First-principles data

According to WC, Ba2TiTe4 [I4/mmm, No. 139] (remark: doubtful) has a density of states N(E) averaged over approximately EF ± 0.2 eV of 0.189 states/eV per atom.

At the DFT-PBE level, HfNbO4 [I-4m2, No. 119] shows an atomic volume of 13.8 Å³ per atom.

At the DFT-r2SCAN level, InAlPAs [Pm, No. 6] (+3% strain applied along the [010] axis) shows a CBM effective mass of 0.13 m_e.

At the DFT (LDA) level, Sc2GaAlO6 [P-6m2, No. 187] (-2.25% strain applied along the [1-100] axis) shows a calculated minimum vertical band gap of 3.288 eV.

According to DFT-PBEsol, NbMoTiVSi4 [Pmm2, No. 25] ((010) in-plane biaxial strain of -2.4%) has a density of states N(E) averaged over approximately EF ± 0.2 eV of 0.549 states/eV per atom, a strain energy of 13.11 meV per atom and a mean biaxial stress (tension positive) of -6.295 GPa.

At the MACE-MPA-0+D3(BJ) (machine-learned potential) level, trigonal selenium (remark: doubtful: it relaxed to a cell whose proportions differ from the given one's by over 8%) shows an atomic volume of 28.7 Å³ per atom. As measured, Se (P3221) has a volume of 27.10 Å³/atom (diffraction).

According to PET-OMat-S (machine-learned potential), indium(III) phosphide (-2.25% strain applied along the [110] axis) has an atomic volume of 26.2 Å³ per atom. Experiment gives unstrained InP (F-43m) a volume of 25.03 Å³/atom (diffraction).

According to DFT (LDA), TaMn [Cmmm, No. 65] has a net magnetic moment μ of 0.15 μB/atom.

At the PET-OMat-S (machine-learned potential) level, KBiHf2O6 [P4/mmm, No. 123] shows an atomic volume of 14.0 Å³ per atom.

According to Stillinger-Weber (force field), CdZnSe2 [P-4m2, No. 115] has an energy relative to the Pmc21 phase of 4.29 meV per atom.

At the WC level, PbSnSe2 [Pmmm] (on the lattice of PbSnS2) shows a calculated energy band gap of 0.00 eV.

At the DFT-PBE level, PtPdNi2Si4 [Pm, No. 6] ((001) in-plane biaxial strain of +2%) shows an atomic volume of 14.1 Å³ per atom.

According to DFT-PBE, PbGeSTe [Pmm2, No. 25] (with the lattice vectors of PbSnSTe) has a calculated energy band gap of 0.15 eV.

According to DFT-PBEsol, Sc5Al2N7 [C2/m] (-1% biaxial strain in the (001) plane) has an atomic volume of 10.3 Å³ per atom.

At the DFT-PBE level, cubic perovskite barium ruthenate [Pm-3m, No. 221] (+2% strain applied along the [111] axis) (remark: doubtful) shows a net magnetic moment μ of 0.34 μB/atom. When unstrained BaRuO3 (3C cubic perovskite, Pm-3m) is measured, the saturation moment per atom is 0.16 μB.

According to DFT-r2SCAN, a sheet of Ti2Sn2WSe10 has a work function of 5.57 eV.